Simulation summary

We ran PET-OMAD-S (machine-learned potential) on monoclinic magnesium titanate [C2/m] and found that its incompressibility is 120 GPa. In experiments on MgTiO3 (R-3), the bulk modulus is 161 GPa (single crystal, high-pressure single-crystal X-ray diffraction). We ran GGA-PBEsol on tetragonal SnMg<sub>2</sub>SrSi [I4mm] and found that its incompressibility is 47 GPa. When orthorhombic MoWNbC<sub>3</sub> [Amm2] is calculated with PET-MAD-S 1.6 (machine-learned potential), the incompressibility is 280 GPa. We ran PET-OMAD-S (machine-learned potential) on Sr2La2Ag2Se5S [C2/m] and found that its incompressibility is 39 GPa. When triclinic Au<sub>4</sub>S<sub>4</sub>IBr<sub>3</sub> [P1] is calculated with HSE06+D3(BJ), the incompressibility is 29 GPa. When HfCu4Al3 [P4/mmm] is calculated with GGA-PBEsol, the incompressibility is 136 GPa. When Hf4RhAg [P4/mmm] is calculated with PET-MAD-S 1.6 (machine-learned potential), the incompressibility is 120 GPa. We ran rigid-ion Morse (force field) on CaZn5O6 [C222] and found that its incompressibility is 131 GPa. When PtAl7 [Fm-3m] is calculated with GGA-PBEsol, the incompressibility is 113 GPa. We ran rev-vdW-DF2 on Sc2BiSe [R-3m] and found that its incompressibility is 71 GPa. When tetragonal ordered PbGe<sub>0.5</sub>Sn<sub>0.5</sub> [P-4m2] is calculated with GGA-PBEsol, the incompressibility is 38 GPa. When orthorhombic AuIrWV [Pmmm] is calculated with PET-OMat-S (machine-learned potential), the incompressibility is 249 GPa. We ran DFT-LDA on cubic Ga<sub>3</sub>Ca<sub>4</sub>LiN<sub>6</sub> [Im-3m] and found that its incompressibility is 76 GPa. We ran GGA-PBEsol on monoclinic Sc<sub>2</sub>H<sub>2</sub>O<sub>2</sub>SeS [Pm] and found that its incompressibility is 58 GPa. When hexagonal PtSrP [P6<sub>3</sub>/mmc] is calculated with PET-OMAD-S (machine-learned potential), the incompressibility is 87 GPa. We ran GGA-PBEsol on orthorhombic TiSiC<sub>2</sub> [Pmn2<sub>1</sub>] and found that its incompressibility is 189 GPa.